First-principles data

Formula	Symmetry	Case	experiment	Method	Remark	Result
tetragonal Ga2CoFeMn2Mo2	P-4m2	-	-	DFT-r2SCAN	-	density of states within about 0.2 eV of the Fermi level 0.743 states/eV per atom
trigonal CuCa2BaSi2O8	P-3m1	-	-	LDA+U	-	volume 11.9 Å³/atom
trigonal V2SnHf2Se10	P-3m1	-	-	HSEsol	-	calculated band gap 0.00 eV
tetragonal CdAg2Mg	P4/mmm	-	CdAg2Mg (Fm-3m): volume 18.29 Å³/atom (diffraction)	DFT-r2SCAN	-	volume 18.4 Å³/atom
MnIr2Zn	Fm-3m	-	-	MS-PBEl	not the ground state	net moment 0.78 μB/atom
ZrPdGe4	P2/m	-	-	DFT-PBEsol	-	calculated band gap 0.00 eV
trigonal W2SnO8	P-3m1	-	-	r2SCAN+D3(BJ)	-	volume 15.6 Å³/atom
orthorhombic V2Co4Si3Ge	Amm2	-	-	DFT-PBEsol	doubtful	net moment 0.01 μB/atom
rhombohedral Sn2VS6	R-3	fixed NbSn2S6 cell	-	rVV10	-	calculated band gap 0.00 eV
orthorhombic PtRu5CoTa5	Imm2	shear strain of +4.5% between the [010] and [001] directions	-	DFT-r2SCAN	-	mean distance to the nearest neighbour 2.601 Å; shortest distance from Ru to its first shell of neighbours 2.566 Å; longest distance from Ru to its first shell of neighbours 3.149 Å
A15 V3Sn	Pm-3n	-1.5% biaxial strain in the (111) plane, other dimensions held	-	CHGNet 0.3.0 (machine-learned potential)	-	energy relative to the unstrained cell 5.995 meV/atom; mean in-plane stress, positive in tension -4.825 GPa
InNbO4	P-1	-	-	DFT-HSE06	-	calculated band gap 4.18 eV
PdCo2PtGe2	Amm2	at 3 GPa	-	DFT-HSE06	-	calculated band gap 0.00 eV
titanite-type CaSi2O5	C2/c	-	-	DFT-PBEsol	-	elastic Debye temperature 678.5 K
monoclinic Sc8Te3Se9	C2	-	-	MACE-MPA-0 (machine-learned potential)	-	volume 26.0 Å³/atom
hexagonal NiLaSb	P6_3/mmc	(10-10) biaxial strain, ε = +2.4%	-	PET-OMat-S (machine-learned potential)	-	energy relative to the unstrained cell 8.835 meV/atom; mean in-plane stress, positive in tension 2.289 GPa
hexagonal AgLiC2	P-6m2	-	-	DFT-r2SCAN	-	volume 16.3 Å³/atom
rhombohedral Al2NiRu4W	R-3m	(10-10) biaxial strain, ε = -1.2%	-	PET-OMAD-S (machine-learned potential)	-	volume 13.1 Å³/atom
rhombohedral CrTi4C2N3	R3m	-	-	DFT-HSE06	-	net moment 0.24 μB/atom
monoclinic C4H3BrN2	P2_1/c	at 6 gigapascals	-	r2SCAN+D4	-	calculated band gap 2.91 eV
trigonal MoSbF6	P3	-	-	DFT-PBEsol	not the ground state	net moment 0.38 μB/atom
hexagonal WCdN2	P6_3/mmc	fixed ZnWN2 cell	-	DFT (LDA)	-	mean electron mass 0.55 m_e
tetragonal RuNb5Ge2	P-4m2	-	-	r2SCAN+D3(BJ)-ATM	-	energy of formation -0.43 eV/atom
trigonal GaInAg2O4	P-3m1	-	-	SevenNet-0 (machine-learned potential)	-	energy of formation -1.13 eV/atom
beta-RbCrCl3	C2/m	-	-	DFT-HSE06	-	volume 28.4 Å³/atom
rhombohedral Bi3Se4	R-3m	(0001) biaxial strain, ε = -2%	-	DFT (LDA)	-	density of states within about 0.2 eV of the Fermi level 0.489 states/eV per atom; energy relative to the unstrained cell 4.914 meV/atom; mean in-plane stress, positive in tension -1.300 GPa
monoclinic ZnNbI4	C2/m	-	-	rev-vdW-DF2	-	energy of formation -0.62 eV/atom
orthorhombic Ru4Nb4CN3	Amm2	-	-	PET-MAD-S 1.6 (machine-learned potential)	-	energy relative to the I4mm order -1.053 meV/atom
orthorhombic Co2MoHfSi4	Pmmm	-	-	DFT-HSE06	-	lowest optical phonon at the zone centre (negative if imaginary) -82.73 cm⁻¹
CoCu11	C2/m	+4.5% biaxial strain in the (010) plane	-	SevenNet-0 (machine-learned potential)	-	volume 12.4 Å³/atom
cubic MoAlNb2	Fm-3m	-	-	MS1	-	volume 16.7 Å³/atom
3R-niobium disulfide	R3m	at 4 gigapascals	-	MN15-L	-	reflectance at 589 nm 24.95 %; refractive index at 589 nm 2.945; extinction coefficient at 589 nm 0.364; refractive index at 193 nm 2.138; extinction coefficient at 193 nm 2.347